{"compound": "antifluorite potassium hexachlororhenate", "space_group": "Fm3̄m", "method": "PET-OMat-S (machine-learned potential)", "volume per atom [Å^3/atom]": 28.3, "experiment": "volume 26.64 Å³/atom (diffraction)"}
{"compound": "HfTi3Si4", "space_group": "Pmmm", "method": "PET-OMAD-S (machine-learned potential)", "volume per atom [Å^3/atom]": 14.9}
{"compound": "TiNbAl₂", "space_group": "R3̄m", "method": "GGA-PBE", "volume per atom [Å^3/atom]": 17.1}
{"compound": "LiF2H", "space_group": "R-3m", "system": "+2% biaxial strain in the (0001) plane", "method": "GGA-PBE", "volume per atom [Å^3/atom]": 9.1}
{"compound": "InAl₅P₂As₄", "space_group": "Pmm2", "method": "PET-OMat-S (machine-learned potential)", "volume per atom [Å^3/atom]": 23.5}
{"compound": "Al₂AsSb", "space_group": "R3m", "system": "-2% [112̄0] uniaxial strain", "method": "GGA-PBEsol", "volume per atom [Å^3/atom]": 25.8}
{"compound": "Ba₂TmVO₆", "space_group": "Fm3̄m", "method": "PBE+U", "volume per atom [Å^3/atom]": 14.2}
{"compound": "α-silicon nitride", "system": "+1.2% [0001] uniaxial strain", "method": "PET-OMat-S+D3(BJ) (machine-learned potential)", "volume per atom [Å^3/atom]": 10.5, "experiment": "unstrained Si3N4 (P31c): volume 10.49 Å³/atom (diffraction)"}
{"compound": "InGaAl₂Sb₄", "space_group": "Pm", "system": "-1% [001] uniaxial strain", "method": "PET-OMAD-S (machine-learned potential)", "volume per atom [Å^3/atom]": 30.1}
{"compound": "tetragonal lead titanate", "method": "GGA-PBE", "remark": "doubtful: it relaxed to a cell whose proportions differ from the given one's by over 8%", "volume per atom [Å^3/atom]": 14.1, "experiment": "volume 12.67 Å³/atom (158 K, diffraction)"}
{"compound": "aluminum arsenide", "space_group": "Pa3̄", "method": "GGA-PBEsol", "volume per atom [Å^3/atom]": 20.9, "experiment": "AlAs (F-43m): volume 22.67 Å³/atom (diffraction)"}
{"compound": "Zr₄C₃N", "space_group": "R3̄m", "method": "GGA-PBEsol", "volume per atom [Å^3/atom]": 12.5}